Calculated properties

Compound  Space group  System  Theory  Remark  Result  measured
RbCs2As (rubidium cesium arsenide)  Fm-3m  -  AM05  -  lowest optical-branch frequency at the BZ center (negative for an imaginary mode) 37.93 1/cm; ne − no 0.000  -
Sc3In2GaN6 (scandium indium gallium nitride)  P-3m1  -  PET-OMAD-S (machine-learned potential)  without LO-TO splitting  top zone-centre optical mode 618 1/cm  -
MgPb3Sn2Te6 (magnesium lead tin telluride)  C2/m  at 2 GPa  r2SCAN+rVV10  -  cell volume per atom 31 Å3/atom  -
Cd2Zn3Te5 (cadmium zinc telluride)  I-4m2  -  B3PW91  -  calculated minimum direct band gap 2.084 eV  Cd0.4Zn0.6Te (alloy, zinc blende, F-43m): optical gap 1.7 eV (film, direct; thermally evaporated, annealed at 400 C in Ar, UV-VIS-NIR spectroscopy)
SnSi3 (tin silicide)  Cm  -  GGA-PBEsol  -  calculated band gap 0.2 eV  -
Hg4STe3  P3m1  -  r²SCAN  without LO-TO splitting  top zone-centre optical mode 238 1/cm  -
IrCuAl2  P-6m2  -  MACE-MPA-0 (machine-learned potential)  -  E_form -0.4 eV/atom  -
antimony selenide (Sb2Se3)  P21/m  -  HSE06  doubtful  cell parameter along the c axis 10.88 angstrom  -
SnCuPTe  R3m  -  HSE06  -  calculated band gap 0.0 eV  -
CsRbLi4F6 (cesium rubidium lithium fluoride)  Cmmm  -  DD-RSH-CAM  -  calculated minimum direct band gap 12.98 eV  -
In4AlN5 (indium aluminum nitride)  R3m  -  r2SCANh  -  cell volume per atom 14 Å3/atom  -
Ta2CrRu intermetallic  Fm-3m  -  PBEsol+DMFT  -  highest long-lived on-site d-electron moment in the paramagnetic (PM) phase 0.069 Bohr magnetons; largest instantaneous d-shell moment m_inst 1.793 Bohr magnetons; mass enhancement factor 1.106  -
Y2CuIn intermetallic  Fm-3m  -  GGA-PBEsol  -  electronic density of states near the Fermi level (within about 0.2 eV) 0.879 states/eV per atom; average Fermi velocity 2.176 10⁵ m/s; Hill shear modulus 29.68 GPa; Young's modulus E in the Hill approximation 77.95 GPa; second-order elastic constant C11 96.76 GPa; second-order elastic constant C12 55.92 GPa  -
Ni4Ag intermetallic  R-3m  -  PBEsol+SOC  -  magnetic moment 0.5 Bohr magnetons per atom  -
TiCu2Ni2 intermetallic  I4/mmm  -  r2SCAN+rVV10  -  magnetic moment 0.1 Bohr magnetons per atom  -
YNiSb (yttrium nickel antimonide)  F-43m  -1.2% (001) biaxial strain  GGA-PBEsol  -  cell volume per atom 20 Å3/atom  unstrained YNiSb (F-43m): volume 20.96 Å³/atom (diffraction)
Sr4SiGeO8  F222  +0.75% shear strain between [100] and [001]  HSE06  without LO-TO splitting  top zone-centre optical mode 889 1/cm  -
Ga4SeS3  Cm  -  HSE06+D3(BJ)  doubtful  average electron effective mass 0.45 m_0  -
La2AuAl7 intermetallic  P4mm  -  HISS  -  cell volume per atom 21 Å3/atom  -
B2Al2NAs3  C2  -  GGA-PBEsol  -  Hill shear modulus 72.84 GPa; Young's modulus E in the Hill approximation 182.5 GPa; max. Γ phonon freq. (computed cell) 841.5 1/cm; Poisson's ratio (Voigt–Reuss–Hill average) 0.253; polycrystalline longitudinal elastic wave velocity vl 7.026 km/s; polycrystalline transverse sound velocity 4.042 km/s  -
Cu2MgSiS2Se2  C2  -  EV93  -  average electron effective mass 0.25 m_0  -
spinel V2MgO4  Fd-3m  -  r²SCAN  not the ground state  calculated band gap 0.0 eV  -
ZnMo4SiC2  P-6m2  -  HSE06  -  cell volume per atom 13 Å3/atom  -
B2PBi  R3m  fixed B2PSb cell  AM05  -  electronic density of states near the Fermi level (within about 0.2 eV) 0.053 states/eV per atom  -
Pt5AuIn2 intermetallic  I4/mmm  -  GGA-PBEsol  without LO-TO splitting  top zone-centre optical mode 188 1/cm  -
InSn intermetallic  P4/mmm  at 4 GPa  PBEsol+D3(BJ)-ATM  without LO-TO splitting  top zone-centre optical mode 128 1/cm  -
La2AlGa intermetallic  Amm2  -  GGA-PBEsol  -  electronic density of states near the Fermi level (within about 0.2 eV) 1.008 states/eV per atom; average Fermi velocity 2.281 10⁵ m/s  -
Cs2SeI4  I4/mmm  -2.4% biaxial strain in the (001) plane  r²SCAN  -  strain along the (001) plane normal 1.950 %  -
L12 Ag3Au  -  -  OFR2  -  calculated band gap 0.0 eV  -
MgAl2Se4  I-4  -  GGA-PBEsol  -  low-frequency dielectric constant 8  -
NiPdAg2O4  P2/m  -  PET-MAD-S 1.6 (machine-learned potential)  without LO-TO splitting  top zone-centre optical mode 671 1/cm  -
AlPS2Se2  P1  -  HSE06  -  calculated band gap 2.8 eV  -